crystal & symmetry & case & method & remark & result & measured \\
\hline
rhombohedral ordered Sc0.5Al0.5N & R-3m & under biaxial strain of +2% in the (11-20) plane & PBE & without LO-TO splitting & highest-frequency Γ mode without LO–TO splitting 643 cm⁻¹ & - \\
monoclinic BaPI & Cc & - & SevenNet-l3i5 (machine-learned potential) & - & modulus of rigidity (Hill average) 8.55 GPa; E_Hill 23.16 GPa & - \\
trigonal BaMoP2O8 & P-3m1 & - & PBEsol & - & atomic volume 14.5 Å³/atom & BaMoP2O8 (C2/m): volume = 14.06 Å³/atom (diffraction) \\
rhombohedral PbSi7 & R3m & - & GFN1-xTB (tight binding) & - & electronic density of states near the Fermi level (within about 0.2 eV) 0.229 states/eV per atom & - \\